DFT (PBE) predicts that L12 PtNi3 (remark: doubtful) has a N(E) within ~0.2 eV of EF of 1.622 states/eV per atom and a mean magnitude of the group velocity on the Fermi surface of 2.324 10⁵ m/s. r2SCAN+D3(BJ) predicts that CaTl2Si2 (P4mm) (+1% biaxial strain in the (110) plane) (remark: doubtful) has a N(E) within ~0.2 eV of EF of 0.214 states/eV per atom. DFT (PBEsol) gives a sheet of PbHgBr4 (on the lattice of CdHgBr4) a mean NN distance of 2.845 Å, a thickness between the outermost atoms of 3.597 Å and an avg. NN distance at the Pb site (6 neighbors) of 2.977 Å. PET-OMAD-S (machine-learned potential) predicts that GaB2N2P (Imm2) (remark: doubtful: it relaxed to a cell whose proportions differ from the given one's by over 8%) has an average volume per atom of 13.7 A^3/atom. optB88-vdW gives SiSSe (P3m1) an average volume per atom of 20.4 A^3/atom. DFT-LDA gives TaWMoP3 (P3m1) a formation enthalpy of -0.76 eV atom⁻¹. PBE+D3(BJ) gives WNbS3Te (P-6m2) (remark: doubtful) a N(E) within ~0.4 eV of EF of 0.398 states/eV per atom. In experiments on Sb2Te3 (R-3m), the volume is 31.24 Å³/atom (diffraction). DFT-LDA predicts that Sb2Te3 (R-3m) has an average volume per atom of 31.4 A^3/atom. SevenNet-l3i5 (machine-learned potential) gives ZrMo3Si8 (C222) a polycrystalline shear modulus in the Voigt-Reuss-Hill approximation of 70.24 GPa and an E_VRH of 183.2 GPa. LAK gives Ba2BiNbO6 (P4/mmm) (remark: doubtful: it includes the strain energy of another functional's geometry) a formation enthalpy of -2.56 eV atom⁻¹. PBE+D3(BJ) predicts that SbNbP2Cl2 (P-6m2) (at 1 GPa) has a relative volume variation of -2.998 %. SevenNet-l3i5+D3(BJ) (machine-learned potential) predicts that NaLiTa2Se6 (R32) has a minimum optical phonon frequency ω_min at the Γ point (imaginary modes negative) of -100.0 1/cm.